Simulation summary

Crystal & Symmetry & Case & Functional & Remark & Result & experimental value \\
\hline
PuCo3 & R-3m, #166 & (0001) biaxial strain, ε = +0.5% & DFT (PBEsol) & doubtful & lattice constant a 4.833 Å; lattice constant c 23.86 Å; density 13.03 g/cm³; mean distance to the nearest neighbour 2.503 Å; shortest distance from Pu to its first shell of neighbours 2.790 Å; longest distance from Pu to its first shell of neighbours 3.353 Å & unstrained PuCo3 (PuNi3 type, R-3m): a = 5.003, c = 24.42 Å \\
Ag2SnSe3 & Cmc21 & -4.5% biaxial strain in the (001) plane, other dimensions held & r2SCAN meta-GGA & - & energy relative to the unstrained cell 37.22 meV/atom; mean in-plane stress, positive in tension -4.772 GPa & - \\
TiNb2Mn3 & P4/mmm, #123 & uniaxially strained by +2.4% along [001] & PBEsol+DMFT & - & largest lasting moment of a d shell in the paramagnet 0.286 μB; largest instantaneous moment of a d shell 1.907 μB; mass enhancement of the quasiparticles 1.378 & - \\
Hf2WAl2Ga & C2/m, #12 & - & HSE06 hybrid DFT & - & calculated band gap 0.00 eV & - \\
Mg3Hg2STe4 & R3m, #160 & - & DFT (PBEsol) & - & elastic constant C13 27.00 GPa; elastic constant C33 64.40 GPa; elastic constant C44 10.45 GPa; Poisson's ratio (Hill average) 0.355; longitudinal speed of sound in a polycrystal 3.277 km/s; transverse speed of sound in a polycrystal 1.555 km/s & - \\
Mg2Al & Cmcm, #63 & - & EAM (force field) & - & shear modulus (Hill average) 23.43 GPa; Young's modulus (Hill average) 61.02 GPa; energy relative to the C2/c structure 15.99 meV/atom; Poisson's ratio (Hill average) 0.302; longitudinal speed of sound in a polycrystal 6.541 km/s; transverse speed of sound in a polycrystal 3.483 km/s & - \\
Sc5Sb4S & I4/m, #87 & - & PET-OMat-S (machine-learned potential) & - & lowest optical phonon at the zone centre (negative if imaginary) 33.67 cm⁻¹ & - \\
C10H4Cl2N2S & P-1, #2 & pressurized to 3 GPa & r2SCAN+D3(BJ) & - & volume 10.8 Å³/atom & C10H4Cl2N2S (P-1) at ambient pressure: volume 13.25 Å³/atom (299 K, diffraction) \\
Ta2MoO8 & Cmm2, #35 & - & r2SCAN meta-GGA & doubtful: two programs disagree under PBEsol & reflectance at 589 nm 20.61 %; refractive index at 589 nm 2.663; extinction coefficient at 193 nm 1.143 & - \\
Ca2Pd2Sn3Pb & Cm, #8 & - & PET-OMat-S (machine-learned potential) & - & bulk modulus 52 GPa & - \\
CrGa2As2 & Ibam, #72 & at the lattice parameters of CrGa2Sb2 & DFT (PBEsol) & - & mean distance to the nearest neighbour 2.624 Å; mean distance from the As site to its 8 nearest neighbours 2.848 Å & - \\
Hf4CoNi3Si4 & Pmm2, #25 & - & DFT (PBEsol) & - & volume 16.0 Å³/atom & - \\